Calculated properties

LAK gives alpha′-FeCo (remark: doubtful: it includes the strain energy of another functional's geometry) an energy relative to the CuPt type structure of -307.1 meV/atom.

PBEsol predicts that a sheet of NaTa2S4 has a mean distance to the nearest neighbour of 2.509 Å, a height between the outermost atoms of 10.17 Å, a lattice constant a of 3.344 Å and a mean distance from the Na site to its 6 nearest neighbours of 2.787 Å.

r2SCAN gives PtCu (P3m1) (+2.25% biaxial strain in the (0001) plane) a volume of 14.0 Å³/atom.

SevenNet-l3i5+D3(BJ) (machine-learned potential) gives P4S5 (P21/m) ([100], [010] shear strain component = +1.8%) (remark: doubtful: it relaxed to a cell whose proportions differ from the given one's by over 8%) an energy relative to the unstrained cell of 0.187 meV/atom and a shear stress of 0.151 GPa.

PBEsol predicts that Li3Na2F5 (I4/mmm) ((001) plane strained biaxially by +3%, remaining dimensions unchanged) has a mean distance to the nearest neighbour of 1.998 Å, a shortest distance from Na to its first shell of neighbours of 2.214 Å and a longest distance from Na to its first shell of neighbours of 2.409 Å.

PW91 gives BiTl2Rb (Fm-3m) (using the KTl2Bi cell parameters) a density of states within about 0.2 eV of the Fermi level of 0.203 states/eV per atom and a mean Fermi velocity of 6.167 10⁵ m/s.

PBE gives AuCoSe4 (P21/c) (-1% isotropic strain within the (001) plane) a lattice constant a of 6.442 Å, a lattice constant b of 5.954 Å, a lattice constant c of 6.095 Å, a density of 8.133 g/cm³, a mean distance to the nearest neighbour of 2.443 Å and a shortest distance from Au to its first shell of neighbours of 2.611 Å.

PBEsol gives BaNiSnTe4 (I-4) (remark: doubtful: it includes the strain energy of another functional's geometry) a formation energy of -0.50 eV/atom.

WC predicts that Sn (Pm-3m) has an elastic constant C44 of 3.13 GPa.

GW (G₀W₀@LDA) gives rock-salt ZnO (Fm-3m) a calculated smallest direct gap of 3.336 eV. When ZnO (P63mc) is measured, the band gap is 3.35 eV (300 K).

optB88-vdW predicts that Cd3PbS4 (R3m) has a formation energy of -0.71 eV/atom.

r2SCAN gives LuTaO4 (P2/c) a calculated smallest direct gap of 4.971 eV.

PBE gives Sn2Ga2Ni3 (Cm) a lattice constant a of 11.88 Å, a lattice constant b of 3.982 Å, a lattice constant c of 5.086 Å, a density of 7.936 g/cm³, a mean distance to the nearest neighbour of 2.510 Å and a β of the conventional cell of 105.9 °.

SevenNet-l3i5 (machine-learned potential) gives ZrHf3O8 (Pmm2) (under uniaxial strain of +3% in the [010] direction) a volume of 11.5 Å³/atom.

r²SCAN+rVV10 predicts that WReTe4 (P-6m2) (at 6 GPa) has a change in volume of -11.18 %.

r2SCAN predicts that WNb2TaC4 (Pmm2) has a density of states within about 0.2 eV of the Fermi level of 0.584 states/eV per atom.

PBEsol predicts that Cu (I4/mmm) (remark: doubtful: the cell is unstable against strain in DFT) has an elastic constant C11 of 164.4 GPa, an elastic constant C12 of 179.4 GPa, an elastic constant C13 of 165.7 GPa, an elastic constant C33 of 190.4 GPa and an elastic constant C44 of 114.5 GPa.

PBE gives simple cubic Ge (Pm-3m) a volume of 20.1 Å³/atom. In the lab, Ge (Fd-3m) shows a volume of 22.64 Å³/atom (298 K, diffraction).

HSE06 predicts that a sheet of ScSbSe2Te (+0.5% biaxial strain in its plane) has a calculated smallest direct gap of 1.125 eV.

PET-OMat-S (machine-learned potential) gives AgK5Se3 (P-62m) (-1.5% isotropic strain within the (0001) plane) an energy relative to the unstrained cell of 2.758 meV/atom and a mean in-plane stress, positive in tension of -0.821 GPa.

SevenNet-0 (machine-learned potential) gives VNbP2 (Imm2) (-1.5% isotropic strain within the (001) plane) a volume of 14.6 Å³/atom.

rev-vdW-DF2 gives AlScBN3 (Cmcm) (remark: doubtful: the gap is so narrow that the bands may be crossed or inverted) a calculated smallest direct gap of 0.597 eV.

PBEsol predicts that Ga3In2YSc3N9 (P31m) (under uniaxial strain of -1% in the [1-100] direction) (remark: doubtful) has an electron effective mass of 0.55 m_e.

r2SCAN predicts that pyrite-type PtSb2 has a volume of 22.9 Å³/atom. Experiment gives PtSb2 (Pa-3) a volume of 22.28 Å³/atom (diffraction).